- orthorhombic RuNiSi₂ (space group Pmn2₁), (010) face, 5.5 Å thick film: DFT-PBE work function Φ 4.82 eV
- monoclinic Pb₅SnSe₆ (space group P2/m), indium substitutional on lead (site 3 of 3), substituted fraction x = 1/10: PET-OMat-S (machine-learned potential) substitution energy 0.39 eV
- 1T-SnS₂, sheet, 4L: r2SCAN+rVV10 ionization energy 6.94 eV [experiment: SnS2 (P-3m1): ionisation energy = 6.44 eV (single crystal, 300 K, slight surface contamination, possible band bending, XPS)]
- orthorhombic CrNiTe₂ (space group Imm2): DFT-PBE net spin moment 0.77 μB/atom
- orthorhombic ordered Mg₀.₇₅Zn₀.₂₅O (space group Cmmm), neutral magnesium vacancy (site 1 of 2), 32-atom supercell: DFT-PBE mean outward relaxation of the nearest neighbours around the defect 0.131 Å, largest host-atom relaxation distance 0.150 Å
- AlTaO₄, (001) film, ≈10 Å thick, O → Se substitution at the outermost O sites: optB88-vdW EA 4.98 eV
- Bi2InSbTe6 (space group Cm): PBE+D3(BJ) formation energy from the elements -0.20 eV atom⁻¹
- β-Sn: rSCAN near-Fermi-level density of states (DOS, window half-width ≈ 0.4 eV) 0.430 states/eV per atom
- β-Ga2Se3 (space group Cc), neutral Se vacancy (site 3 of 3), 30-atom cell: DFT (LDA) calculated largest spacing between adjacent energy levels near the Fermi level 1.181 eV, calculated HOMO-LUMO energy gap ΔE_HL 1.181 eV [experiment: undoped Ga2Se3 (Cc): band gap = 2.28 eV (optical absorption edge)]
- orthorhombic Al₂TaNbO₈ (space group Cmmm): DFT-PBE calculated band gap 1.53 eV
- HfTiSi4 (space group Amm2), neutral Si vacancy (site 2 of 4), 30-atom cell: DFT-PBEsol near-Fermi-level density of states (DOS, window half-width ≈ 0.4 eV) 0.286 states/eV per atom
- MgSiO3 (space group R3c), F substituting for O, 1 in 24: DFT-r2SCAN calculated largest spacing between adjacent energy levels near the Fermi level 3.774 eV, calculated HOMO-LUMO energy gap ΔE_HL 1.352 eV [experiment: undoped MgSiO3 (enstatite, Pbca): band gap = 8.8 eV (300 K, normal-incidence specular reflectance)]
- Cs2AgInCl6 double perovskite (space group Fm-3m), Ga substituting for In, 1 in 4: HSE06@PBE calculated largest spacing between adjacent energy levels near the Fermi level 2.140 eV, calculated HOMO-LUMO energy gap ΔE_HL 2.140 eV
- BiSb3Se2Te4 (space group Cm), sheet, 2 layers: PBEsol+D3(BJ) ionization energy 4.89 eV
- tetragonal GaAl₃P₂Sb₂ (space group P4̄m2), neutral antisite aluminum on the gallium sublattice, supercell size: 32 atoms, reference: pure elements: revTPSS (remark: doubtful: it includes the strain energy of another functional's geometry) formation energy E_f 0.01 eV
- Pt2Pd3 (space group C2/m), (100) surface, 8.1 Å film: WC work function Φ 5.27 eV
- monoclinic TiWAl₆ (space group C2/m): LAK near-Fermi-level density of states (DOS, window half-width ≈ 0.4 eV) 0.223 states/eV per atom
- SnGeO4 (space group I41md), (110) surface, 4.7 Å film: DFT-PBE EA 6.19 eV
- Cd3F2Br3Cl (space group Fmm2): DFT-PBEsol average electronic part of the relative permittivity 3.277
- rhombohedral ordered PbTe₀.₅S₀.₅ (space group R3̄m), (112̄0) face, 4.4 Å thick film: DFT-PBEsol EA 3.36 eV
- monoclinic InScAl₂O₆ (space group Cm): DFT (LDA) hole effective mass (harmonic mean over directions) 2.086 m_0
- trigonal ScIn₃Al₂N₆ (space group P3m1), neutral nitrogen vacancy (site 6 of 6), 36-atom supercell: DFT-PBEsol cell spin magnetic moment 0.923 μB, maximum atom-resolved spin moment 0.077 μB
- BiRu2AsO6 (space group R3): DFT-PBEsol cell parameter a 5.624 Å, length of lattice vector c 12.64 Å
- Ga4Se3S (space group P3m1), Pb substituting for Ga (site 3 of 4), 1 in 16: PBE+D3(BJ) (remark: doubtful: the moment doesn't fit the electron count, so bands are partly filled on this k-mesh) calculated HOMO-LUMO energy gap ΔE_HL 0.000 eV